CuLi2IrH6 in P-3m1 by PBEsol -> bulk modulus 40 GPa
lithium nitride (Li3N) in Pm-3m by PBEsol -> volume 14 Å³/atom [lab value: Li3N (P6/mmm): volume = 11.36 Å³/atom (diffraction)]
boron nitride (BN) in F-43m, ε_biax = -1% in the (111) plane by GW (G₀W₀@PBE) -> calculated smallest direct gap 10.87 eV [lab value: BN (hexagonal (layered), P63/mmc): smallest direct gap = 6.42 eV (film, 300 K, photocurrent excitation spectroscopy)]
SnO2 in P21 by PBEsol -> mean distance from the Sn site to its 4 nearest neighbours 1.953 Å
Np2Pd2In in P4/mbm by PBEsol (remark: not the ground state) -> elastic constant C13 101.7 GPa, elastic constant C33 123.7 GPa, elastic constant C44 40.19 GPa, largest spin moment on one atom 3.418 μB, Poisson's ratio (Hill average) 0.387, longitudinal speed of sound in a polycrystal 3.346 km/s
rubidium azide (RbN3) in R-3m by PBEsol -> bulk modulus 16 GPa [lab value: RbN3 (I4/mcm): bulk modulus = 18.4 GPa (295 K, in-situ high-pressure X-ray diffraction)]
Ca3PbSe4 in I4/mmm by r2SCAN -> formation energy -1.9 eV/atom
Sr3HfTiO7 in I4mm by PBEsol -> formation energy -3.3 eV/atom